| Crystal | Space group | System | experiment | Theory | Remark | Result |
|---|---|---|---|---|---|---|
| WTiSe<sub>3</sub>Te | - | atomically thin sheet, under an in-plane biaxial strain of -0.75% | - | revPBE | - | density of states within about 0.2 eV of the Fermi level 0.539 states/eV per atom |
| B2 ZrRu | Pm-3m | - | - | DFT-LDA | - | density of states within about 0.2 eV of the Fermi level 0.315 states/eV per atom; mean Fermi velocity 6.538 10⁵ m/s |
| bismuth niobium oxide (BiNbO<sub>2</sub>) | R-3m | keeping the ScNbO<sub>2</sub> lattice | - | GGA-PBEsol | - | density of states within about 0.2 eV of the Fermi level 0.307 states/eV per atom; mean Fermi velocity 3.496 10⁵ m/s |
| Cu2ZrP2 | P-3m1 | +2.4% uniaxial strain along [0001], other dimensions held | - | GGA-PBEsol | - | density of states within about 0.2 eV of the Fermi level 0.156 states/eV per atom; energy relative to the unstrained cell 5.875 meV/atom |
| CuSe (copper(II) selenide) | P6<sub>3</sub>/mmc | atoms initially in the NiAs-type arrangement | - | PBE+D3 | - | density of states within about 0.2 eV of the Fermi level 0.649 states/eV per atom; mean Fermi velocity 5.358 10⁵ m/s |
| Al2B2N3P | P3m1 | - | - | rVV10 | - | density of states within about 0.2 eV of the Fermi level 0.230 states/eV per atom |
| hcp magnesium | P6<sub>3</sub>/mmc | (0001)-plane biaxial strain: +2%, cell clamped out of plane | - | GGA-PBE | - | density of states within about 0.2 eV of the Fermi level 0.419 states/eV per atom; mean Fermi velocity 10.29 10⁵ m/s; energy relative to the unstrained cell 4.896 meV/atom; mean in-plane stress, positive in tension 1.583 GPa |
| Si<sub>5</sub>CGe<sub>4</sub> | R3m | (0001)-plane biaxial strain: +3%, cell clamped out of plane | - | GGA-PBE | - | density of states within about 0.2 eV of the Fermi level 0.069 states/eV per atom; energy relative to the unstrained cell 20.69 meV/atom; mean in-plane stress, positive in tension 5.264 GPa |
| AlB2-type erbium disilicide | - | (0001)-plane biaxial strain: -3%, cell clamped out of plane | - | r²SCAN | doubtful | density of states within about 0.2 eV of the Fermi level 1.170 states/eV per atom; mean Fermi velocity 3.295 10⁵ m/s; spin polarisation near the Fermi level -53.85 % |
| tin germanide (SnGe<sub>5</sub>) | Imm2 | - | - | GGA-PBEsol | - | density of states within about 0.2 eV of the Fermi level 0.034 states/eV per atom |
| T′-praseodymium cuprate | I4/mmm | - | ordered moment 0.45 μB (single crystal, for Cu, 20 K, single-crystal neutron diffraction) | LAK | - | density of states within about 0.2 eV of the Fermi level 0.391 states/eV per atom; spin polarisation near the Fermi level 80.76 %; largest spin moment on one atom 1.715 μB |
| Co | Fm-3m | - | Co (cubic close-packed (fcc), nanocrystalline, Fm-3m): ordered moment 1.8 μB (film, 21.6 nm, for Co, 300 K, SQUID magnetometry) | rSCAN | - | density of states within about 0.2 eV of the Fermi level 0.688 states/eV per atom; mean Fermi velocity 5.282 10⁵ m/s; spin polarisation near the Fermi level -62.60 %; largest spin moment on one atom 1.962 μB |